| Compound | Space group | Method | Result | observed |
|---|---|---|---|---|
| fcc copper | - | optB86b-vdW | stiffness matrix element C33 188 GPa; stiffness matrix element C44 83.1 GPa; stiffness matrix element C66 83.1 GPa | C44 75.4 GPa (at room temperature, by averaging published measurements, on single crystals), C66 75.2 GPa (single crystal) |
| Cs2HgSn3S8 | P212121 | revPBE+D3 | lattice parameter along the a axis 7.663 angstrom; length of lattice vector b 12.104 angstrom; cell parameter along the c axis 17.965 angstrom | a = 7.667, b = 12.341, c = 17.901 Å (293 K, diffraction, on the paper's own axes) |